Q: What does PET-MAD-S 1.6 (machine-learned potential) give for the Sn_Al defect (next to 6 Al, 3 Mo and 3 Nb) in Al2Mo3NbC2 (space group P3m1, no. 156) (1/8 substitution)?
A: The substitution energy is 0.53 eV.

Task: estimate the r²SCAN result for the Cd_Mg defect in ZnYMg (space group P31m, no. 157) (1/9 substitution).
Answer: lattice constant a 7.566 Å, lattice constant c 4.076 Å, mean distance from the doped site to its 12 nearest neighbours 3.159 Å and change in volume per atom -0.524 %

Q: What does r2SCAN+rVV10 give for the Mn_Zr defect (next to 4 Mo and 9 Zr) in MoZr5 (space group P4/mmm, no. 123) (1/20 substitution)?
A: The density of states within about 0.4 eV of the Fermi level is 1.249 states/eV per atom, the spin polarisation near the Fermi level is 1.18 %, the net spin moment of the cell is 1.418 μB and the largest spin moment on one atom is 3.709 μB.

Q: What does HISS give for the (1 1 0) face of rock-salt SrS (4.2 Å thick)?
A: The computed band gap is 3.93 eV.
In experiments on bulk SrS (Fm-3m), the band gap is 4.1 eV.

Q: What does PBEsol give for the (10-11) surface of PtAg (space group P-3m1) (9.3 Å film)?
A: The work function is 4.78 eV.

Task: estimate the PET-OMAD-S+D3(BJ) (machine-learned potential) result for W2Mo3Se10 (space group Cm).
Answer: volume 18.7 Å³ per atom

Task: estimate the HSE06 result for Fe2NbTaB2 (space group Amm2, no. 38).
Answer: density of states within about 0.4 eV of the Fermi level 0.242 states/eV per atom, spin polarisation near the Fermi level -17.19 % and largest spin moment on one atom 2.985 μB

Task: estimate the PET-OMat-S (machine-learned potential) result for Bi5Se8 (space group F-43m, no. 216).
Answer: formation energy -0.29 eV per atom

Q: What does HSE06 give for Ag2YLa (space group P4/mmm, no. 123)?
A: The density of states within about 0.2 eV of the Fermi level is 0.586 states/eV per atom and the mean Fermi velocity is 6.013 10⁵ m/s.

Q: What does HSE06 give for the (0 1 0) face of Cu3Co (space group C2/m, no. 12) (7.4 Å thick) (remark: doubtful: it includes the strain energy of another functional's geometry)?
A: The surface energy is 1.51 J/m².

Q: What does BLYP+D3 give for NaLi3N12 (space group C2/m) (remark: doubtful: it includes the strain energy of another functional's geometry)?
A: The formation energy is -0.28 eV per atom.

Q: What does r²SCAN give for the Vac_K^{0} defect (site 2 of 2) in Mn3K2S4 (space group P2/c, no. 13) (36-site supercell) (remark: not the ground state)?
A: The net spin moment of the cell is 59 μB and the largest spin moment on one atom is 4.351 μB.

Task: estimate the vdW-DF-cx result for Pd2AgScIn2 (space group I4mm, no. 107).
Answer: density of states within about 0.4 eV of the Fermi level 0.355 states/eV per atom

Q: What does SCAN+rVV10 give for MgCs2Br4 (space group I4/mmm, no. 139) (remark: doubtful)?
A: The hole mass (harmonic mean over directions) is 1.656 m_e.

Q: What does PET-OMAD-S (machine-learned potential) give for Ba5Mg4Ga (space group P4/mmm)?
A: The formation energy is -0.10 eV per atom.

Q: What does r²SCAN give for the Li_Ag defect in AgNiCo2 (space group I4/mmm, no. 139) (1/9 substitution)?
A: The density of states within about 0.4 eV of the Fermi level is 0.854 states/eV per atom, the spin polarisation near the Fermi level is -69.42 % and the largest spin moment on one atom is 2.028 μB.

Q: What does HSE03 give for the (10-10) face of SrBaTe2 (space group R-3m, no. 166) (8.3 Å thick)?
A: The computed smallest direct gap is 1.263 eV.

Q: What does HISS+SOC give for c-TiS2?
A: The computed widest gap near the Fermi level is 0.564 eV and the computed gap between filled and empty levels is 0.564 eV.
When TiS2 (C6, P-3m1) is measured, the optical gap is 0.7 eV (298 K, Ti1+xS2, x near 0).

Task: estimate the vdW-DF2 result for Lu substituting for Y in YCuP (space group I41md) (1 in 10).
Answer: density of states within about 0.4 eV of the Fermi level 0.420 states/eV per atom

Q: What does LDA give for TiZrAs2 (space group P6_3mc, no. 186)?
A: The computed band gap is 0.00 eV.

Task: estimate the r²SCAN result for the (10-11) face of hexagonal diamond Si (H-passivated thin film, t = 4.4 Å).
Answer: surface energy relative to the bulk and H2 molecules 0.306 J/m²

Q: What does HSE06 give for In6AuAg2Ni3Pd3 (space group R3, no. 146)?
A: The volume is 18.2 Å³ per atom.

Task: estimate the HISS result for VLiSi2O6 (space group C2/c, no. 15).
Answer: magnetic moment 0.20 μB per atom

Task: estimate the r²SCAN result for the (1 0 0) face of MnCuSrGe2 (space group I-4m2, no. 119) (6.3 Å thick) (remark: doubtful).
Answer: spin polarisation near the Fermi level 8.74 %

Q: What does r²SCAN give for the (0 1 0) face of La6GeTe5 (space group C2/m, no. 12) (20.2 Å thick)?
A: The surface energy is 0.68 J/m².

Task: estimate the r2SCAN+SOC result for La2Rh3CuGa4 (space group P-4m2) (remark: doubtful: it includes the strain energy of another functional's geometry).
Answer: formation energy -0.75 eV per atom

Task: estimate the HSE12 result for the (0 1 0) face of Zn3Mg3S5Se (space group Cm, no. 8) (11.8 Å thick).
Answer: computed band gap 4.05 eV

Task: estimate the LDA result for the (1 1 0) face of InNi2Zr2 (space group Cmmm, no. 65) (15.0 Å thick).
Answer: density of states within about 0.2 eV of the Fermi level 0.875 states/eV per atom

Q: What does r2SCAN+D3(BJ) give for a sheet of VTe5 (space group Cmcm) (2 layers) (remark: doubtful: the k-mesh, or the interpolation on it, may be too coarse)?
A: The work function is 4.49 eV.

Task: estimate the PBEsol result for mu-phase Fe6Ta7.
Answer: magnetic moment 0.51 μB per atom

Task: estimate the r²SCAN result for a neutral S vacancy (next to 2 Ba and 4 Sr) in BaSr3S4 (space group Cmmm) (48-atom cell) (remark: doubtful: the run may have ended in a false, metastable or unconverged electronic or spin state).
Answer: mean outward shift of the defect site's first shell of neighbours 0.074 Å and largest shift of a host atom 0.115 Å

Task: estimate the r²SCAN result for the (1 0 1) face of Tl2SeCl2Br4 (space group I4/m, no. 87) (17.4 Å thick).
Answer: computed band gap 2.14 eV